Simulation summary

Compound & Space group & Case & Method & Volume per atom [Å^3/atom] & experimental value \\
\hline
CsVF$_{3}$ & R$\bar{3}$m, No. 166 & - & r2SCAN+U & 16 & - \\
CaCoC & P2$_{1}$/c, No. 14 & - & DFT (r2SCAN) & 14 & - \\
FeNi$_{3}$GaGe$_{3}$ & Pm, No. 6 & - & DFT (PBEsol) & 13 & - \\
ScGe & Cmcm & - & DFT (r2SCAN) & 19 & - \\
HgMnS$_{2}$ & R3m, No. 160 & - & DFT (r2SCAN) & 24 & - \\
Sr5Ni2Pd11 & P-6m2 & - & DFT (r2SCAN) & 19 & - \\
YMgVO$_{4}$F$_{2}$ & P$\bar{1}$, No. 2 & no spin & DFT (r2SCAN) & 13 & - \\
AuIrSe4 & P2/m & no spin & r2SCAN+rVV10 & 22 & - \\
Cu$_{10}$ZnAl$_{7}$Ti$_{2}$Se$_{20}$ & I$\bar{4}$, No. 82 & - & DFT (r2SCAN) & 22 & - \\
Sr$_{2}$Y$_{2}$Se$_{5}$ & Pnma, No. 62 & - & r2SCAN+rVV10 & 28 & - \\
BaLaMnF$_{7}$ & Pna2$_{1}$, No. 33 & - & r2SCAN+U & 15 & - \\
NbAs & P$\bar{6}$m2, No. 187 & - & r2SCAN+rVV10 & 17 & NbAs (I41md): volume 17.39 Å³/atom (diffraction) \\
Co$_{3}$AuO$_{6}$ & C2/m, No. 12 & - & r2SCAN+U & 12 & - \\
MnCl$_{2}$ & Pnnm, No. 58 & - & r2SCAN+rVV10 & 22 & - \\
Pb$_{4}$Fe$_{3}$ScO$_{4}$(BO$_{3}$)$_{4}$ & P$\bar{1}$, No. 2 & - & r2SCAN+U+rVV10 & 13 & - \\
Sr$_{2}$CoPdO$_{4}$ & Pm, No. 6 & - & r2SCAN+U & 15 & - \\
CuRuO$_{5}$ & C2/c, No. 15 & - & r2SCAN+rVV10 & 14 & - \\
Zr4TaW2Tc3C5 & P4/mmm & - & DFT (r2SCAN) & 13 & - \\
Ti$_{2}$RuO$_{5}$ & C2/c, No. 15 & - & r2SCAN+U & 11 & - \\
InGe$_{3}$N$_{5}$ & Cc, No. 9 & - & DFT (r2SCAN) & 13 & - \\
SiSb$_{4}$ & P$\bar{3}$m1, No. 164 & - & r2SCAN+rVV10 & 29 & - \\
VWNi$_{2}$ & P2$_{1}$/m, No. 11 & no spin & DFT (r2SCAN) & 12 & - \\
HfTa$_{2}$W$_{4}$ & I4/mmm, No. 139 & - & DFT (r2SCAN) & 17 & - \\
BaFeTe$_{3}$ & Pca2$_{1}$, No. 29 & - & DFT (r2SCAN) & 33 & - \\